Calculated properties

In the lab, ZnO (P63mc) shows a thermal conductivity of 60 W/(m K) (ceramic, 298 K, 0.5% porosity). With Boltzmann equation in r²SCAN, we obtain for B4 ZnO a share of the lattice thermal conductivity that is tunnelling between modes at 300 K by the Boltzmann equation in r2SCAN of 0.19 %, a ratio of the best direction's lattice thermal conductivity to the worst's at 300 K by the Boltzmann equation in r2SCAN of 1.14, a lattice thermal conductivity in r2SCAN at 300 K in the worst direction of 46.6 W/(m K), a mean width of the phonons, as a share of their frequency, at 300 K by the Boltzmann equation in r2SCAN of 0.77 % and a mean lattice thermal conductivity at 300 K by the Boltzmann equation in r2SCAN of 48.80 W/(m K). With PBE0, we obtain for K2Cd2Ge2O7 (No. 20) a net moment of 0.00 μB/atom. Calculations on V3B4 (No. 71) with linear response in r²SCAN yield an electron-phonon coupling λ of 0.28. With hybrid DFT (HSE06), we obtain for Ba5Nb4O15 (No. 164) an electronic permittivity of 4.37, a lowest optical vibration at Γ of 59 cm⁻¹ and a highest vibration at Γ, with the longitudinal shift of 878 cm⁻¹. With DFT (r2SCAN), we obtain for Y2Rh3Al (No. 166) a bulk modulus of 138 GPa. With a learned potential, harmonic, on a structure that the potential relaxed and DFT didn't, we obtain for Ti2GeN (No. 194) (element: Ge) a lowest optical phonon at Γ (negative if imaginary) by a learned potential of 104 cm⁻¹, a highest phonon at Γ without the LO shift by a learned potential of 603 cm⁻¹, a lowest phonon among the waves that double the cell (negative if imaginary) by a learned potential of 62 cm⁻¹, a most imaginary phonon (negative, or 0 if there is none) by a learned potential of 0 cm⁻¹, a top of the phonon spectrum by a learned potential of 603 cm⁻¹ and a mean phonon frequency by a learned potential of 316 cm⁻¹. With r²SCANh, we obtain for K3Bi2(BO3)3 (P21/c) (remark: without LO-TO splitting) a top optical phonon of 1353 cm-1. With r²SCAN+rVV10, we obtain for Zn5TeSe4 (I-4m2) an energy of formation of -0.76 eV/atom. With vdW-DF-cx, we obtain for LaGeBi (No. 63) a volume of 27.6 Å³/atom. With DFT (r2SCAN), we obtain for YAl3O6 (No. 15) a lattice thermal conductivity along a at 300 K by the Boltzmann equation in r2SCAN of 7.67 W/(m K), a lattice thermal conductivity along b at 300 K by the Boltzmann equation in r2SCAN of 7.39 W/(m K), a lattice thermal conductivity along c at 300 K by the Boltzmann equation in r2SCAN of 9.63 W/(m K), a free path beyond which half of the heat is carried at 300 K by the Boltzmann equation in r2SCAN of 37.2 nm, a mean lattice thermal conductivity with one isotope of each element at 300 K by the Boltzmann equation in r2SCAN of 8.31 W/(m K) and a share of the heat-carrying phonons' scattering that is by four-phonon collisions at 300 K by the Boltzmann equation in r2SCAN of 3.9 %. With r²SCAN+rVV10, we obtain for Ca2P2Se6 (No. 14) a lattice thermal conductivity along a at 300 K by the Boltzmann equation in r2SCAN of 1.18 W/(m K), a lattice thermal conductivity along b at 300 K by the Boltzmann equation in r2SCAN of 1.24 W/(m K), a lattice thermal conductivity along c at 300 K by the Boltzmann equation in r2SCAN of 1.13 W/(m K), a free path beyond which half of the heat is carried at 300 K by the Boltzmann equation in r2SCAN of 22.0 nm, a mean lattice thermal conductivity with one isotope of each element at 300 K by the Boltzmann equation in r2SCAN of 1.15 W/(m K) and a share of the heat-carrying phonons' scattering that is by four-phonon collisions at 300 K by the Boltzmann equation in r2SCAN of 10.8 %. Calculations on NiMnFeO4 (No. 74) with DFT (r2SCAN) yield a largest atomic moment of 3.56 μB, a magnetisation of 0.16 T, a size of the spin polarisation at Fermi level of 100 % and a lead of parallel spins over the best other order of -244 meV per magnetic atom. In the lab, SrMnSb2 (orthorhombic Pnma) shows an ordered moment of 3.8 μB (for Mn, neutron diffraction). With DFT (r2SCAN), we obtain for SrMnSb2 (No. 129) a largest atomic moment of 4.16 μB, a magnetisation of 0.00 T, a size of the spin polarisation at Fermi level of 0.00 % and a lead of parallel spins over the best other order of -313 meV per magnetic atom. Calculations on a (10-12)-oriented Ba3(BO3)P surface (No. 194) with DFT (r2SCAN) yield a surface energy of 0.67 J/m2. With hybrid DFT (HSE06), we obtain for perovskite CaMnO3 (No. 62) (temperature: 300) a share of the heat-carrying phonons' scattering that is by four-phonon collisions at 300 K by the Boltzmann equation in HSE06 of 6.8 % and a free path beyond which half of the heat is carried at 300 K by the Boltzmann equation in HSE06 of 35.8 nm. With DFT (r2SCAN), we obtain for Er4GaS2 (No. 63) a volume of 22.9 Å³/atom. With isotropic Eliashberg theory in r²SCAN, we obtain for Ti3SiO (No. 63) a superconducting temperature by isotropic Eliashberg theory of 0.0 K. With DFT (r2SCAN), we obtain for a (001)-oriented Ag2HgSnTe4 surface (No. 121) an ionization energy of 5.12 eV. With DFT (r2SCAN), we obtain for LiMg3Ga3 (No. 12) a volume of 18.9 Å³/atom. With DFT (r2SCAN), we obtain for ZnAlPS (No. 31) a shear modulus of 43 GPa and a Young's modulus of 110 GPa. With r²SCAN+D4, we obtain for Ge5S6 (No. 166) a volume of 20.6 Å³/atom. Calculations on Sr2Hf3O8 (No. 12) with Boltzmann equation in r²SCAN yield a share of the lattice thermal conductivity that is tunnelling between modes at 300 K by the Boltzmann equation in r2SCAN of 4.00 %, a ratio of the best direction's lattice thermal conductivity to the worst's at 300 K by the Boltzmann equation in r2SCAN of 1.64, a lattice thermal conductivity in r2SCAN at 300 K in the worst direction of 5.20 W/(m K), a mean width of the phonons, as a share of their frequency, at 300 K by the Boltzmann equation in r2SCAN of 1.90 % and a mean lattice thermal conductivity at 300 K by the Boltzmann equation in r2SCAN of 7.02 W/(m K). Calculations on Ag2GeS3 (No. 36) with a thermal average over PBEsol's bands (fitted to HSE06's, with spin-orbit coupling) yield an electrons' conductivity mass on HSE06's bands of 0.220 mₑ and a holes' conductivity mass on HSE06's bands of 1.175 mₑ. Calculations on calcium-ferrite-type CaGa2O4 with DFT (r2SCAN) yield a lattice thermal conductivity along a at 300 K by the Boltzmann equation in r2SCAN of 6.68 W/(m K), a lattice thermal conductivity along b at 300 K by the Boltzmann equation in r2SCAN of 10.65 W/(m K), a lattice thermal conductivity along c at 300 K by the Boltzmann equation in r2SCAN of 6.21 W/(m K), a free path beyond which half of the heat is carried at 300 K by the Boltzmann equation in r2SCAN of 24.8 nm, a mean lattice thermal conductivity with one isotope of each element at 300 K by the Boltzmann equation in r2SCAN of 7.92 W/(m K) and a share of the heat-carrying phonons' scattering that is by four-phonon collisions at 300 K by the Boltzmann equation in r2SCAN of 3.5 %. Calculations on NaTi(HPO4)(PO4) (No. 7) (temperature: 300) with r²SCAN+U yield a lattice thermal conductivity along c at 300 K by the Boltzmann equation in r2SCAN+U of 2.18 W/(m K). Calculations on K2Ce2S5 (No. 64) with hybrid DFT (HSE06) yield a calculated band gap of 1.46 eV. Calculations on a (112)-oriented WNi6Al surface (No. 123) (non-spin-polarized) with DFT (r2SCAN) yield a work function of 5.06 eV. Calculations on Ca3Te2S (No. 15) with Boltzmann equation in r²SCAN+rVV10 yield a share of the lattice thermal conductivity that is tunnelling between modes at 300 K by the Boltzmann equation in r2SCAN of 10.92 %, a ratio of the best direction's lattice thermal conductivity to the worst's at 300 K by the Boltzmann equation in r2SCAN of 1.23, a lattice thermal conductivity in its worst direction at 300 K by the Boltzmann equation in r2SCAN of 2.02 W/(m K), a mean width of the phonons, as a share of their frequency, at 300 K by the Boltzmann equation in r2SCAN of 5.47 %, a mean lattice thermal conductivity at 300 K by the Boltzmann equation in r2SCAN of 2.19 W/(m K) and a mean lattice thermal conductivity in r2SCAN with dispersion forces at 300 K in grains of 20 nm of 0.919 W/(m K). With hybrid DFT (HSE06), we obtain for AgZn2AlS4 (No. 121) a calculated band gap of 3.09 eV. With strained cells' levels (r²SCAN, without spin-orbit coupling), we obtain for Ga4SnSb2Te (I-42m) an electrons' deformation potential of 8.1 eV. With DFT (r2SCAN), we obtain for a (110)-oriented cubic Pt3Al surface a surface energy of 1.98 J/m2. With r²SCAN+rVV10, from the optical spectrum, we obtain for In3Se2 (No. 166) a plasma energy of the free electrons of 3.78 eV.